{"formula": "Na3Ba2Cu2", "sg": "Cmmm, #65", "xc": "r2SCAN meta-GGA", "electron-phonon resistivity at room temperature along the direction of highest conductivity [uOhm cm]": 39.33}
{"formula": "MoCoB (001)", "sg": "Pnma, #62", "case": "non-spin-polarized", "xc": "r2SCAN meta-GGA", "work function [eV]": 4.6}
{"formula": "SiTe", "sg": "R3m", "xc": "r2SCAN+rVV10", "modulus of rigidity (G) [GPa]": 39, "modulus of elasticity [GPa]": 89}
{"formula": "Ag2O3", "sg": "Fdd2, #43", "xc": "r2SCAN+rVV10", "volume per atom [A^3/atom]": 12, "measured": "volume 12.36 Å³/atom (diffraction)"}
{"formula": "Sc8HfN6", "sg": "R-3, #148", "xc": "r2SCAN meta-GGA", "r2SCAN plasma frequency [eV]": 3.22, "electrical resistivity of a square nanowire 8 nm wide at room temperature (r2SCAN) [uOhm cm]": 31.7, "electrical resistivity due to phonon scattering at 77 K, calculated with Ziman's formula and the r2SCAN functional [uOhm cm]": 1.35, "Drude transport lifetime τtr at room temperature [fs]": 19.6, "temperature coefficient of resistivity (TCR) due to electron-phonon scattering at room temperature, calculated with r2SCAN [% per K]": 0.466, "maximum-to-minimum directional resistivity ratio from the r²SCAN functional": 5.19}
{"formula": "LiCa3Ga3", "sg": "C2/m", "case": "(100) surface", "xc": "r2SCAN meta-GGA", "work function [eV]": 2.9}
{"formula": "SrZnCo(PO4)2", "sg": "P-1, #2", "xc": "r2SCAN+U", "volume per atom [A^3/atom]": 12}
{"formula": "calcite-type VBO3", "sg": "R-3c", "xc": "r2SCAN meta-GGA", "density [g/cm^3]": 4.07, "energy above the convex hull of competing phases [meV/atom]": -13, "cohesive energy of the solid [eV atom⁻¹]": 6.52}